Compound	Space group	experiment	Functional	Remark	Result
ferroelectric LiTaO3	R3c	C44 = 94 GPa (single crystal, 298 K), Poisson's ratio = 0.207 (trigonal, 298 K, Hill average of measured adiabatic single-crystal elastic constants), longitudinal speed of sound = 6.19 km/s (acoustic velocity for backward Brillouin scattering), transverse speed of sound = 3.514 km/s (trigonal, 298 K, Hill average of measured adiabatic single-crystal elastic constants), Debye temperature = 527.6 K (trigonal, 298 K, from elastic constants, Hill average of single-crystal elastic constants)	PBE	-	elastic constant C44 87.55 GPa; Poisson's ratio (Hill average) 0.218; longitudinal speed of sound in a polycrystal 5.726 km/s; transverse speed of sound in a polycrystal 3.438 km/s; elastic Debye temperature 511.9 K
tetragonal CoFeNi	I4mm	CoFeNi (alloy, Fm-3m): Poisson's ratio = 0.34 (isotropic average from single-crystal sound velocities)	PET-OMat-S (machine-learned potential)	-	elastic constant C44 83.90 GPa; Poisson's ratio (Hill average) 0.351; longitudinal speed of sound in a polycrystal 5.323 km/s; transverse speed of sound in a polycrystal 2.547 km/s; elastic Debye temperature 382.1 K
rhombohedral AlInO3	R32	-	MACE-MPA-0 (machine-learned potential)	-	elastic constant C44 79.93 GPa; highest zone-centre vibration of the computed cell 654.6 cm⁻¹; Poisson's ratio (Hill average) 0.299; longitudinal speed of sound in a polycrystal 7.199 km/s; transverse speed of sound in a polycrystal 3.855 km/s; elastic Debye temperature 579.1 K
Sn2Si5Ge	P3m1	-	GFN1-xTB (tight binding)	-	elastic constant C44 24.23 GPa; highest zone-centre vibration of the computed cell 402.7 cm⁻¹; energy of mixing from SnGe3 and SnSi3 in the P3m1 structure -8.088 meV/atom; Poisson's ratio (Hill average) 0.318; Vickers hardness (empirical estimate) 4.189 GPa; longitudinal speed of sound in a polycrystal 5.246 km/s
Sc2InN3	I4/mmm	-	MACE-MPA-0 (machine-learned potential)	-	elastic constant C44 131.2 GPa
CsK3I2Br2	I4/mmm	-	PET-OMat-S+D3(BJ) (machine-learned potential)	-	elastic constant C44 3.10 GPa; highest zone-centre vibration of the computed cell 126.0 cm⁻¹; Poisson's ratio (Hill average) 0.302; longitudinal speed of sound in a polycrystal 2.590 km/s; transverse speed of sound in a polycrystal 1.378 km/s; elastic Debye temperature 130.1 K
In2AlP2As	P3m1	-	PET-OMAD-S+D3(BJ) (machine-learned potential)	-	elastic constant C44 26.51 GPa; Poisson's ratio (Hill average) 0.312; Vickers hardness (empirical estimate) 4.582 GPa; longitudinal speed of sound in a polycrystal 4.933 km/s; transverse speed of sound in a polycrystal 2.577 km/s; elastic Debye temperature 298.2 K
tetragonal O6Pb2TiV	P4/mmm	-	SevenNet-l3i5 (machine-learned potential)	-	elastic constant C44 78.49 GPa
rhombohedral GeN8Si3SnZr	R3m	-	PET-MAD-S 1.6 (machine-learned potential)	-	elastic constant C44 130.9 GPa; highest zone-centre vibration of the computed cell 914.0 cm⁻¹; energy of mixing from Sn2GeSi3N8 and Zr2GeSi3N8 in the R3m structure 6.546 meV/atom; Poisson's ratio (Hill average) 0.249; longitudinal speed of sound in a polycrystal 8.681 km/s; transverse speed of sound in a polycrystal 5.015 km/s
rhombohedral AsCdPSn	R3m	-	PET-OMat-S (machine-learned potential)	-	elastic constant C44 17.10 GPa; Poisson's ratio (Hill average) 0.365; longitudinal speed of sound in a polycrystal 3.616 km/s; transverse speed of sound in a polycrystal 1.669 km/s; elastic Debye temperature 183.7 K
Cd6Hg2SeSTe6	R3m	-	Stillinger-Weber (force field)	-	elastic constant C44 18.74 GPa; highest zone-centre vibration of the computed cell 327.6 cm⁻¹; energy of mixing from Cd3HgSeTe3 and Cd3HgSTe3 in the R3m structure 0.690 meV/atom; Poisson's ratio (Hill average) 0.303; longitudinal speed of sound in a polycrystal 3.398 km/s; transverse speed of sound in a polycrystal 1.805 km/s
Hf3Zr2N5	R-3m	-	MACE-MPA-0 (machine-learned potential)	-	elastic constant C44 151.5 GPa
trigonal Ge4SiSn	P3m1	-	PET-MAD-S 1.6 (machine-learned potential)	-	elastic constant C44 30.59 GPa; Poisson's ratio (Hill average) 0.266; Vickers hardness (empirical estimate) 5.104 GPa; longitudinal speed of sound in a polycrystal 4.624 km/s; transverse speed of sound in a polycrystal 2.610 km/s; elastic Debye temperature 298.0 K
Sb2Ge2Se5	P-3m1	-	LDA	doubtful	elastic constant C44 42.10 GPa; Poisson's ratio (Hill average) 0.220
rhombohedral ordered Cd0.5Zn0.5Se0.25Te0.75	R3m	-	SevenNet-l3i5 (machine-learned potential)	-	elastic constant C44 13.16 GPa
trigonal ordered KSnAs0.5Sb0.5	P3m1	-	MACE-MPA-0+D3(BJ) (machine-learned potential)	-	elastic constant C44 17.98 GPa; Poisson's ratio (Hill average) 0.277; longitudinal speed of sound in a polycrystal 3.397 km/s; transverse speed of sound in a polycrystal 1.887 km/s; elastic Debye temperature 197.6 K
MgZn4S5	R3m	-	PET-OMat-S (machine-learned potential)	-	elastic constant C44 24.90 GPa; Poisson's ratio (Hill average) 0.303
rhombohedral Co6Fe	R-3m	-	MACE-MPA-0 (machine-learned potential)	-	elastic constant C44 57.34 GPa; Poisson's ratio (Hill average) 0.318; longitudinal speed of sound in a polycrystal 5.491 km/s; transverse speed of sound in a polycrystal 2.837 km/s; elastic Debye temperature 423.8 K
orthorhombic GeNiPdSi	Pmm2	-	MACE-MPA-0 (machine-learned potential)	-	elastic constant C44 51.31 GPa; Poisson's ratio (Hill average) 0.348; longitudinal speed of sound in a polycrystal 4.650 km/s; transverse speed of sound in a polycrystal 2.242 km/s; elastic Debye temperature 312.5 K
rhombohedral ordered In0.2Ga0.8P	R3m	-	MACE-MPA-0 (machine-learned potential)	-	elastic constant C44 34.76 GPa; Poisson's ratio (Hill average) 0.282; Vickers hardness (empirical estimate) 5.866 GPa; longitudinal speed of sound in a polycrystal 5.563 km/s; transverse speed of sound in a polycrystal 3.066 km/s; elastic Debye temperature 362.8 K
trigonal ordered InSe0.5S0.5	P-3m1	-	MACE-MPA-0+D3(BJ) (machine-learned potential)	-	elastic constant C44 9.60 GPa; Poisson's ratio (Hill average) 0.286
PbCdSSe	R3m	-	MACE-MPA-0+D3(BJ) (machine-learned potential)	-	elastic constant C44 30.44 GPa; Poisson's ratio (Hill average) 0.329; longitudinal speed of sound in a polycrystal 3.547 km/s; transverse speed of sound in a polycrystal 1.791 km/s; elastic Debye temperature 206.9 K
rhombohedral AlCu2Ni	R-3m	-	MACE-MPA-0 (machine-learned potential)	-	elastic constant C44 55.71 GPa; Poisson's ratio (Hill average) 0.307; longitudinal speed of sound in a polycrystal 5.426 km/s; transverse speed of sound in a polycrystal 2.864 km/s; elastic Debye temperature 411.0 K
tetragonal AgCsO	I4/mmm	-	SevenNet-l3i5 (machine-learned potential)	-	elastic constant C44 6.16 GPa; Poisson's ratio (Hill average) 0.332; longitudinal speed of sound in a polycrystal 2.614 km/s; transverse speed of sound in a polycrystal 1.311 km/s; elastic Debye temperature 143.1 K
ScInN2	P4/mmm	-	PET-MAD-S 1.6 (machine-learned potential)	-	elastic constant C44 134.6 GPa; Poisson's ratio (Hill average) 0.236; longitudinal speed of sound in a polycrystal 7.459 km/s; transverse speed of sound in a polycrystal 4.386 km/s; elastic Debye temperature 632.5 K
trigonal CoCuNi	P3m1	-	EAM (force field)	-	elastic constant C44 60.00 GPa; Poisson's ratio (Hill average) 0.302; longitudinal speed of sound in a polycrystal 5.280 km/s; transverse speed of sound in a polycrystal 2.810 km/s; elastic Debye temperature 417.0 K
ThAl3	P63/mmc	-	MACE-MPA-0 (machine-learned potential)	-	elastic constant C44 61.92 GPa; Poisson's ratio (Hill average) 0.312; longitudinal speed of sound in a polycrystal 5.004 km/s; transverse speed of sound in a polycrystal 2.618 km/s; elastic Debye temperature 315.9 K
rhombohedral C3Ge2Si5	R3m	-	SevenNet-0 (machine-learned potential)	-	elastic constant C44 31.35 GPa; Poisson's ratio (Hill average) 0.359; Vickers hardness (empirical estimate) 5.121 GPa
tetragonal FeRu	P4/mmm	-	MACE-MPA-0 (machine-learned potential)	-	elastic constant C44 155.2 GPa; Poisson's ratio (Hill average) 0.303; longitudinal speed of sound in a polycrystal 5.411 km/s; transverse speed of sound in a polycrystal 2.876 km/s; elastic Debye temperature 411.2 K
rhombohedral ordered CdTe0.375S0.125Se0.5	R3m	-	PET-OMat-S (machine-learned potential)	-	elastic constant C44 11.68 GPa; highest zone-centre vibration of the computed cell 227.1 cm⁻¹; energy of mixing from Cd2SSe and Cd2TeSe in the R3m structure 6.516 meV/atom; Poisson's ratio (Hill average) 0.347; longitudinal speed of sound in a polycrystal 3.310 km/s; transverse speed of sound in a polycrystal 1.601 km/s
trigonal AsGa2InP2	P3m1	-	GFN1-xTB (tight binding)	-	elastic constant C44 29.68 GPa; Poisson's ratio (Hill average) 0.294; Vickers hardness (empirical estimate) 4.931 GPa
tetragonal SeZn	P4/nmm	-	LDA	-	elastic constant C44 17.63 GPa